Calculated properties

SnBaLi2O4 in No. 121
functional: DFT-PBEsol
volume: 13.8 Å³ per atom

CBrN in No. 59
functional: r²SCAN+D3(BJ)
volume: 21.8 Å³ per atom

Al5P2As3 in No. 119
functional: PET-MAD-S 1.6 (machine-learned potential)
volume: 21.9 Å³ per atom

Al2NP in No. 160, at 10 GPa
functional: DFT (LDA)
volume: 13.6 Å³ per atom

Al2Y2Se in No. 166
functional: PET-OMat-S (machine-learned potential)
volume: 23.4 Å³ per atom

NiBaSi2 in No. 160
functional: mBEEF
volume: 20.6 Å³ per atom

PdRh2Sb in No. 139
functional: DFT-PBEsol
volume: 15.2 Å³ per atom

AlB2-type scandium diboride
functional: DFT (LDA)
volume: 9.6 Å³ per atom
measured: volume 10.08 Å³/atom (diffraction)

Zn5Mg in No. 189
functional: DFT-PBEsol
volume: 15.4 Å³ per atom

BiSnBa2O6 in No. 225
functional: DFT-r2SCAN
volume: 15.5 Å³ per atom

BiLiCs2Cl6 in No. 225
functional: DFT (LDA)
volume: 27.1 Å³ per atom

NiTa in No. 129, (001)-plane biaxial strain: +1.5%
functional: mBEEF
volume: 14.1 Å³ per atom

GaBa3N3 in No. 176
functional: DFT (LDA)
volume: 21.5 Å³ per atom

Sn3CdS4 in No. 123
functional: PET-OMat-S (machine-learned potential)
volume: 24.0 Å³ per atom

Ba2CoSbO6 in Fm-3m
functional: DFT-r2SCAN
remark: not the ground state
volume: 13.2 Å³ per atom

Zn2Be in No. 139
functional: LAK
volume: 12.8 Å³ per atom

Pb2InNbO6 in Fm-3m
functional: DFT-HSE06
volume: 13.7 Å³ per atom

Zn3Au2CuPd6 in No. 65, at 5 GPa
functional: vdW-DF2
volume: 16.1 Å³ per atom

YZnIn5 in P4/mmm
functional: DFT-PBEsol
volume: 23.6 Å³ per atom

Zn2Pt3Nb in No. 123
functional: PET-MAD-S 1.6 (machine-learned potential)
volume: 15.0 Å³ per atom

TiNb3C3 in R3m
functional: MS0
volume: 12.2 Å³ per atom

Ge3Si5 in No. 121
functional: r²SCAN+rVV10
volume: 21.0 Å³ per atom

PbO2 (lead dioxide) in No. 12, at 12 GPa
functional: AM05
volume: 11.8 Å³ per atom
measured: PbO2 (P42/mnm) at ambient pressure: volume 13.87 Å³/atom (diffraction)

Pb2SnO4 in No. 1
functional: rVV10
volume: 18.4 Å³ per atom